GGA-PBE gives tetragonal perovskite strontium zirconate a volume of 14.2 Å³ per atom. Experiment gives SrZrO3 (Pnma) a volume of 13.79 Å³/atom (diffraction).

GGA-PBEsol predicts that an ultrathin sheet of NbAgCl6 has an ionization potential of 6.61 eV.

GGA-PBEsol predicts that tetragonal RuLaKO4 (I4mm) (+4.5% biaxial strain in the (001) plane, other dimensions held) has a mean distance to the nearest neighbour of 2.131 Å, a shortest distance from K to its first shell of neighbours of 2.496 Å and a longest distance from K to its first shell of neighbours of 2.866 Å.

GGA-PBE predicts that orthorhombic Pb2OF2 (Cmmm) (remark: doubtful: it includes the strain energy of another functional's geometry) has a formation energy of -1.68 eV per atom.

rev-vdW-DF2 gives InAlSeTe (P3m1) (+0.8% biaxial strain in the (0001) plane) a mean electron effective mass of 0.11 electron masses.

optB88-vdW predicts that monoclinic molybdenum diarsenide (C2/m) (started as C2/m) has a density of states within about 0.2 eV of the Fermi level of 0.351 states/eV per atom.

SevenNet-l3i5 (machine-learned potential) gives rhombohedral Sn2CdMgO6 (R3) a formation energy of -1.75 eV per atom.

GGA-PBEsol gives CoP2O6 (P42/mnm) a largest spin moment on one atom of 2.513 μB.

SCC-DFTB (tight binding) predicts that cubic silicon (Ia-3) has a volume of 18.5 Å³ per atom. As measured, it has a volume of 18.26 Å³/atom (diffraction).

MACE-MPA-0 (machine-learned potential) predicts that Ir8GeSi7 (R3) has a formation energy of -0.54 eV per atom.

CHGNet 0.3.0 (machine-learned potential) gives a sheet of ZrTe2 (+0.5% uniaxial strain along a shortest lattice vector) an energy relative to the unstrained cell of 0.035 meV/atom and a uniaxial stress, positive in tension of 0.051 N/m.

vdW-DF-cx predicts that orthorhombic HfGe3O8 (Immm) has a mean electron effective mass of 0.24 electron masses.